formula & space group & system & method & remark & result & measured \\
\hline
Ru₂Rh₂NiAl₅ & P4mm & - & GAM & doubtful: it includes the strain energy of another functional's geometry & E_form -0.85 eV per atom & - \\
ZrTaC₂ & P3m1 & - & vdW-DF-cx & - & DOS within ~0.4 eV of EF 0.270 states/eV per atom & - \\
Hf₃Ta₄C₇ & C2/m & neutral Ta vacancy (V(Ta)) (site 2 of 2), 42-atom cell, from the pure elements & DFT (PBEsol) & - & E_form 4.87 eV & - \\
calcium orthovanadate & C2/m & substitutional Co impurity at the vanadium site (Co(V)), 1 in 8 & DD-r2SCANH & - & computed largest energy gap near the Fermi level 3.289 eV; computed energy gap between occupied and unoccupied states 3.289 eV; total magnetic moment per cell 4 Bohr magnetons; max. atomic spin moment ms 2.642 Bohr magnetons & undoped Ca3V2O8 (R3c): optical gap 3.55 eV (powder, UV-vis diffuse reflectance onset) \\
EuFe₂Si₂ & I4/mmm & - & DFT (PBEsol) & doubtful & DOS within ~0.4 eV of EF 1.870 states/eV per atom; spin polarization ratio near the Fermi energy 67.88 %; VRH shear modulus G 73.56 GPa; Young's modulus (Voigt–Reuss–Hill average) 182.4 GPa; max. atomic spin moment ms 6.593 Bohr magnetons; ν (Hill average) 0.240 & - \\
6R-TaSe2 & R3m & Ru substituting for Ta (site 1 of 2), 1 in 8 & r2SCAN+D3(BJ) & doubtful: the cells may differ in a second way, such as a distortion that only some of them made, so their differences needn't come from the stated change & DOS within ~0.4 eV of EF 0.404 states/eV per atom & - \\
SnGe₅ (010) surface & P2₁/m & 8.2 Å film, hydrogen-capped & DFT (PBEsol) & - & computed smallest direct gap 1.076 eV & - \\
Co₄Pd₃Pt₃Ni₂ & P1 & - & DFT (r2SCAN) & - & computed Eg 0.00 eV & - \\
BaSeS & Cmcm & two-dimensional (2D) nanosheet, 3 layers & rVV10 & - & E_vac − E_VBM 4.66 eV & - \\
WTlOBr4 & P-1 & N substituting for O, 1 in 4 & optB88-vdW & - & DOS within ~0.4 eV of EF 0.529 states/eV per atom & - \\
MnPd₇ & Fm3̄m & neutral Pd vacancy (V(Pd)) (next to 12 Pd), 32-atom cell & DFT (r2SCAN) & not the ground state & DOS within ~0.4 eV of EF 0.940 states/eV per atom; spin polarization ratio near the Fermi energy -24.92 %; max. atomic spin moment ms 4.400 Bohr magnetons & - \\
MnAu₅Al & P4/mmm & neutral Mn-on-Al antisite (Mn(Al)), 28-atom cell, from the pure elements & r2SCAN+rVV10 & - & E_form 0.68 eV & - \\